First-principles data

A two-dimensional (2D) nanosheet of WS₂ (P6₃/mmc) (4-layer-thick film) was studied in DFT (LDA), where its electron effective mass equals 0.54 m_e. vacancy-ordered double perovskite SnCs₂Cl₆ was studied in DFT (PBE), where its bulk modulus B0 equals 8 GPa. Within DFT (PBEsol), NiPtGeSi (100) (Pmn2₁) (3.5 Å slab) is found to have an average distance from each atom to its closest neighbor of 2.363 Å, a distance between the top and bottom atomic planes of the slab of 2.935 Å and a shortest interatomic distance of 2.322 Å. HfCo₂Si₂ (100) (I4/mmm) (3.7 Å slab) was studied in DFT (PBE) (remark: doubtful: it includes the strain energy of another functional's geometry), where its surface energy equals 2.35 J/m2. Within PET-OMAD-S (machine-learned potential), ordered Sn₀.₂₅Si₀.₇₅C (11-20) (P3m1) (4.8 Å slab) is found to have a surface energy of 2.26 J/m2. Within DFT (PBE), alpha-AlLiO₂ is found to have a cell length a of 2.826 Å, a c lattice constant of 14.35 Å, a ρ_calc of 3.309 g/cm³, an average distance from each atom to its closest neighbor of 1.978 Å and a mean Al–neighbor distance (6 nearest neighbors) of 1.929 Å. In experiments on it, a = 2.799, c = 14.18 Å and the density is 3.4 g/cm³ (α, theoretical density). A two-dimensional (2D) nanosheet of 1T-TiTe₂ (4-layer-thick film) was studied in DFT (LDA), where its electronic density of states near the Fermi level (within about 0.2 eV) equals 0.482 states/eV per atom. alpha-quartz SiO₂ (0001) (P3₂21) (9.1 Å slab) was studied in WC, where its electron affinity χ equals 4.75 eV. When SiO2 (amorphous) is measured, the electron affinity is 0.9 eV (298 K). PtYGe (F-43m) was studied in SCAN, where its mean atomic volume equals 21.6 A^3/atom. ordered Sn₁.₅Ge₀.₅SiN₄ (Pm) was studied in DFT (PBE), where its cell length a equals 8.281 Å, its lattice constant b equals 3.202 Å, its c lattice constant equals 8.355 Å, its ρ_calc equals 5.083 g/cm³, its average distance from each atom to its closest neighbor equals 1.844 Å and its β (conventional cell) equals 118.3 °. Within DFT (LDA), a neutral Sn-on-Hf antisite (site 3 of 3) in SnHf3O8 (P3m1) (36-atom cell) is found to have an average outward relaxation of the first-neighbor shell around the defect of -0.004 Å and a maximum change in position of a host atom of 0.021 Å. Within DFT (PBE), AuHf₂ (110) (I4/mmm) (9.1 Å slab) is found to have an electronic density of states near the Fermi level (within about 0.2 eV) of 1.317 states/eV per atom. Within DFT (PBE), HgRu₂Si (110) (P4/mmm) (8.3 Å slab) (remark: doubtful: it includes the strain energy of another functional's geometry) is found to have a surface energy of 1.33 J/m2. A sheet of TaSeTe (R3m) (2 layers) was studied in PBE+D3(BJ), where its average distance from each atom to its closest neighbor equals 2.662 Å, its separation of the outermost nuclei along the surface normal equals 10.06 Å and its average layer-to-layer distance equals 6.540 Å. A phosphorus-for-sulfur substitution (next to 1 Sn and 2 Zr) in a sheet of Sn₂ZrS₆ (x_P = 16.7%) was studied in DFT (r2SCAN), where its E_vac − EF equals 6.58 eV. Within DFT (LDA), ordered In₀.₅Ga₀.₅S₀.₅Te₀.₅ (Pmn2₁) is found to have a heat of formation of -0.43 eV atom⁻¹. Within DFT (LDA), ordered Hf₀.₅Ti₀.₅Ge₀.₅Si₁.₅ (100) (C2) (4.3 Å slab) is found to have a surface energy of 1.77 J/m2. Within PW91, ZrO₂ (Pca2₁) (remark: doubtful: it includes the strain energy of another functional's geometry) is found to have a heat of formation of -3.51 eV atom⁻¹. Experimentally, ZrO2 (phase not stated) has a formation enthalpy of -1090 kJ/mol (298 K). Within HSE06@PBE, Zn2Cd2S2SeTe (Pm) is found to have a calculated E_gap of 0.95 eV. Within MACE-MPA-0+D3(BJ) (machine-learned potential), CdHgZn2Se2S2 (Pm) is found to have a mean atomic volume of 24.1 A^3/atom. Within DFT (PBEsol), C (10-11) (R-3) (10.2 Å layer with hydrogen surface passivation) is found to have a VBM depth below vacuum of 3.93 eV. InAgTe₂ (11-20) (R3m) (6.9 Å slab) was studied in PW91 (remark: doubtful: it includes the strain energy of another functional's geometry), where its surface energy equals 0.20 J/m2. Within DFT (PBEsol), 2H-AlP is found to have a calculated direct band gap of 2.328 eV. Measurements on AlP (zincblende, F-43m) find a smallest direct gap of 3.58 eV (300 K). Within MACE-MPA-0 (machine-learned potential), LaYO3 (P-3m1) is found to have a heat of formation of -3.60 eV atom⁻¹. Within DFT (r2SCAN), Ag₃Ca (Pm-3m) is found to have a mean atomic volume of 20.6 A^3/atom. Within DFT (r2SCAN), a film with its surfaces parallel to the (110) planes of AlN (roughly 11 Å in thickness, outermost Al sites occupied by In) is found to have an electron affinity χ of 3.94 eV. Within AM05, NiCoRuVSi₈ (Cm) (remark: doubtful: it includes the strain energy of another functional's geometry) is found to have a heat of formation of -0.38 eV atom⁻¹. Within DFT (PBEsol), ordered Ta₀.₅Nb₀.₅As₀.₅P₀.₅ (010) (Imm2) (6.8 Å slab) is found to have an electronic density of states near the Fermi level (within about 0.2 eV) of 0.541 states/eV per atom. Within DFT (PBEsol), Ge substituting for As (site 2 of 2) in In5P3As2 (Cm) (1 in 6) is found to have a cell length a of 7.296 Å, a lattice constant b of 4.216 Å, a c lattice constant of 17.39 Å, a ⟨dNN⟩ (dopant site, 4-fold coordination) of 2.580 Å and an atomic volume change ΔΩ/Ω0 of 0.010 %. AlGaInP₃ (11-20) (P3m1) (7.9 Å slab) was studied in DFT (PBEsol), where its surface energy equals 0.78 J/m2. InSn (C2/m) was studied in DFT (PBE), where its heat of formation equals 0.04 eV atom⁻¹. Within SevenNet-0 (machine-learned potential), PtPdGe₂ (Pmn2₁) is found to have a polycrystalline shear modulus in the Voigt-Reuss-Hill approximation of 19.86 GPa, a Young's modulus E in the Hill approximation of 56.52 GPa, a highest Γ-point phonon frequency of the simulation cell of 195.9 cm^-1 and a ΔE_mix vs. Pnma PtGe and Pnma PdGe of -10.17 meV/atom.